Simulation summary

We ran HSE06 on CsHfO2F (P4/mmm) and found that its calculated band-gap energy is 4.30 eV.

When BaLa2O2F4 (I4/mmm) is calculated with HSE06, the calculated band-gap energy is 5.89 eV.

We ran r2SCAN+rVV10 on Ti3MoC3 (Cmcm) and found that its calculated band-gap energy is 0.00 eV.

We ran r2SCANh on CuTa3O8 (C2/c, #15) and found that its calculated band-gap energy is 1.75 eV.

We ran HSE06 on Be2SiO4 (I-42d) and found that its calculated band-gap energy is 8.04 eV. Experimentally, Be2SiO4 (R-3) has a band gap of 8.5 eV (single crystal, 300 K, estimate from VUV reflection and luminescence excitation spectra).

When Ga3AlN4 (Cm) is calculated with r2SCAN, the calculated band-gap energy is 2.90 eV. As measured, Al0.25Ga0.75N (alloy) has an optical gap of 4.2 eV (film, nanostructure, 10 K, approximate absorption edge, waveguide layer in GaN quantum dot heterostructure, photoluminescence excitation).

We ran HSE06 on IrGeP (Pmn21, #31) and found that its calculated band-gap energy is 0.48 eV.

We ran DD-r2SCANH with spin-orbit coupling on BaCN2 (Pnma) and found that its calculated band-gap energy is 5.80 eV.

We ran HSE06 on HgBe4Te5 (I-4m2, #119) and found that its calculated band-gap energy is 1.91 eV.

When BeGeN2 (P-4m2, #115) is calculated with HSE06, the calculated band-gap energy is 4.36 eV. Measurements on BeGeN2 (Pmc21) find a band gap of 4.9 eV (powder, diffuse reflectance).

When Mn5Co6Ge (Immm, #71) is calculated with r2SCAN, the calculated band-gap energy is 0.00 eV.

We ran HSE06 on (SF3)(BF4) (I222) and found that its calculated band-gap energy is 7.93 eV.

When Co2Si3Se3 (R-3, #148) is calculated with HSE06, the calculated band-gap energy is 1.32 eV.

We ran HSE06 on AgSbO3 (Pn-3) and found that its calculated band-gap energy is 1.95 eV. When AgSbO3 (phase not stated) is measured, the band gap is 2.3 eV.

When Na4Zn2SnGeS8 (P1, #1) is calculated with HSE06, the calculated band-gap energy is 3.23 eV.

When KZn4As2P (P4/mmm, #123) is calculated with DD-r2SCANH with spin-orbit coupling, the calculated band-gap energy is 0.69 eV.

When TlF (Cmcm) is calculated with HSE06, the calculated band-gap energy is 3.14 eV.

When SbSi3Te6 (P-31m, #162) is calculated with HSE06+D3, the calculated band-gap energy is 1.05 eV.

When Rb4Hf2(O2)F10 (Immm, #71) is calculated with HSE06, the calculated band-gap energy is 6.32 eV.

When fluorite-type NbH2 (Fm-3m, #225) is calculated with r2SCAN, the calculated band-gap energy is 0.00 eV.

We ran HSE06 on CaPt3S4 (Pm-3n, #223) and found that its calculated band-gap energy is 0.37 eV.

We ran HSE06+D3 on SrSnP2 (I-42d, #122) and found that its calculated band-gap energy is 1.62 eV.

When KCaBrCl4 (Pnma, #62) is calculated with HSEsol, the calculated band-gap energy is 3.48 eV.

We ran r2SCAN+rVV10 on Fe3RuS8 (P2/m, #10) and found that its calculated band-gap energy is 1.24 eV.